formula  space group  system  functional  remark  result  experiment
Ta3AlC2  P63/mmc  +1% uniaxial strain along [0001]  r²SCAN  -  density of states within about 0.4 eV of the Fermi level 0.168 states/eV per atom; energy relative to the unstrained cell 1.268 meV/atom; uniaxial stress, positive in tension 3.271 GPa  -
tetragonal V2CsP2  #139  on the lattice of CsMn2P2  MS2  -  density of states within about 0.2 eV of the Fermi level 0.897 states/eV per atom  -
trigonal NbMnP2  #164  at 1.5 GPa  WC  -  magnetic moment 0.50 μB/atom  -
cubic nickel disilicide (NiSi2)  #225  -  LDA  without LO-TO splitting  highest zone-center phonon 334 cm-1  -
CoNi3Si8  Pmmm  +2% biaxial strain in the (001) plane  PET-MAD-S 1.6 (machine-learned potential)  -  lowest optical phonon at the zone centre (negative if imaginary) 136.5 cm⁻¹  -
monoclinic H4CaMgO4  #12  -  SevenNet-l3i5+D3(BJ) (machine-learned potential)  -  shear modulus (Hill average) 31.79 GPa; Young's modulus (Hill average) 79.72 GPa; Poisson's ratio (Hill average) 0.254  -
monoclinic ZrHf5N6  #10  -  r²SCAN  -  theoretical band gap 0.00 eV  -
Cs3LaI3Br3  R3m  at 1 GPa  GGA-PBE  -  theoretical band gap 3.73 eV  -
tetragonal strontium iron niobate (Sr2FeNbO6)  #123  +4.5% biaxial strain in the (110) plane  optB86b-vdW  -  density of states within about 0.2 eV of the Fermi level 0.253 states/eV per atom; spin polarisation near the Fermi level -50.19 %; largest spin moment on one atom 3.348 μB  -
orthorhombic Ti3SrBa2O9  #65  +3% biaxial strain in the (001) plane, other dimensions held  GGA-PBEsol  -  electron effective mass 0.60 m_e  -
hexagonal Be3Na2S4  #187  +2.4% biaxial strain in the (0001) plane  GGA-PBE  -  energy relative to the unstrained cell 11.45 meV/atom; mean in-plane stress, positive in tension 3.571 GPa  -
cubic Ba2AsTaO6  #225  -  LDA  doubtful  lowest optical phonon at the zone centre (negative if imaginary) -124.5 cm⁻¹  -
rhombohedral TiMg2GeO6  #146  -  rigid-ion Morse (force field)  -  bulk modulus 176 GPa  -
orthorhombic Zn5S3SeTe  #44  -1% biaxial strain in the (001) plane  r²SCAN  -  lattice constant a 3.928 Å; lattice constant b 3.929 Å; lattice constant c 28.06 Å; density 4.830 g/cm³; mean distance to the nearest neighbour 2.393 Å; shortest distance from S to its first shell of neighbours 2.352 Å  -
monoclinic Zr3Si3N8  #5  -  mBJ  doubtful  hole mass (harmonic mean over directions) 1.681 m_e  -
cinnabar mercuric telluride  -  -0.75% uniaxial strain along [1-100]  GGA-PBEsol  -  volume 29.8 Å³/atom  unstrained HgTe (F-43m): volume = 34.01 Å³/atom (diffraction)
orthorhombic InSc2YN4  #25  +1% biaxial strain in the (001) plane  r²SCAN  -  hole mass (harmonic mean over directions) 0.397 m_e; energy relative to the unstrained cell 3.017 meV/atom; mean in-plane stress, positive in tension 4.079 GPa  -
Cd2AsCl  R-3m  -  GGA-PBE  -  lowest optical phonon at the zone centre (negative if imaginary) -40.15 cm⁻¹  -
zinc-blende tin carbide  #216  -  HSEsol  -  theoretical smallest direct gap 1.617 eV  -
hcp Cu  P63/mmc  at 9 GPa  GFN1-xTB (tight binding)  -  volume 12.7 Å³/atom  Cu (Fm-3m) at ambient pressure: volume = 11.49 Å³/atom (180 K, diffraction)
pyrite-type platinum diphosphide  #205  -  PET-OMAD-S (machine-learned potential)  -  longitudinal speed of sound in a polycrystal 5.726 km/s; transverse speed of sound in a polycrystal 3.270 km/s; elastic Debye temperature 434.9 K  -
trigonal AlB2P3  #156  -1% uniaxial strain along [0001]  GLLB-SC  -  hole mass (harmonic mean over directions) 0.380 m_e  -
tetragonal ordered Ge0.75Si0.25  #115  +1% uniaxial strain along [001]  GGA-PBE  -  mean transverse strain -0.251 %  -
Fe3Ni2  C2/m  -1.2% biaxial strain in the (100) plane  EAM (force field)  -  volume 11.0 Å³/atom  -
orthorhombic InCd2C  #63  -  GGA-PBE  -  lowest optical phonon at the zone centre (negative if imaginary) -42.87 cm⁻¹  -
tetragonal NiFeMn2  #123  +1.5% biaxial strain in the (100) plane  GGA-PBEsol  doubtful  volume 10.4 Å³/atom  -
tetragonal TaSbS5  #107  -  GGA-PBE  -  density of states within about 0.2 eV of the Fermi level 0.448 states/eV per atom  -
BiI  P63/mmc  -  GGA-PBE  doubtful: it includes the strain energy of another functional's geometry  formation energy 0.32 eV/atom  BiI (C2/m): formation enthalpy = -13.33 kcal/mol (298 K)
cinnabar-type mercuric selenide  #152  +4.5% biaxial strain in the (10-10) plane  LDA  -  theoretical smallest direct gap 0.654 eV  unstrained HgSe (F-43m): band gap = 0.0 eV (zero-gap material)
monoclinic SnGeSi2O8  #6  -  GGA-PBEsol  -  hole mass (harmonic mean over directions) 1.395 m_e; shear modulus (Hill average) 142.2 GPa; Young's modulus (Hill average) 357.7 GPa  -
trigonal ordered W0.375Mo0.625N  #164  at 3 GPa  PW91  -  density of states within about 0.4 eV of the Fermi level 0.389 states/eV per atom  -
orthorhombic Li3InO2  #67  -  GGA-PBEsol  -  volume 13.8 Å³/atom  -